| crystal | space group | case | theory | Mn²⁺ emission energy [eV] |
|---|---|---|---|---|
| eringaite (calcium scandium silicate) | - | - | a hybrid's calculation of manganese's light (HSE06 ΔSCF on r2SCAN+U's structure, scaled to measurement) | 2.24 |
| Suzuki-type Na6MgCl8 | - | - | a hybrid's calculation of manganese's light (HSE06 ΔSCF on r2SCAN+U's structure, scaled to measurement) | 2.00 |
| LiZnVO4 | Pna21 | - | a hybrid's calculation of manganese's light (HSE06 ΔSCF on r2SCAN+U's structure, scaled to measurement) | 2.17 |
| MgAl2O4 spinel | Fd-3m | - | a hybrid's calculation of manganese's light (HSE06 ΔSCF on r2SCAN+U's structure, scaled to measurement) | 2.39 |
| orthorhombic thallium magnesium trichloride (TlMgCl3) | Pnma | - | a hybrid's calculation of manganese's light (HSE06 ΔSCF on r2SCAN+U's structure, scaled to measurement) | 1.78 |
| monoclinic CdAl2Se2S2 | C2 | ion: Mn2+ | a hybrid's calculation of manganese's light (HSE06 ΔSCF on r2SCAN+U's structure, scaled to measurement) | 2.09 |
| akermanite dicalcium magnesium disilicate | - | - | a hybrid's calculation of manganese's light (HSE06 ΔSCF on r2SCAN+U's structure, scaled to measurement) | 2.37 |
| melilite-type dibarium magnesium disilicate | - | - | a hybrid's calculation of manganese's light (HSE06 ΔSCF on r2SCAN+U's structure, scaled to measurement) | 2.26 |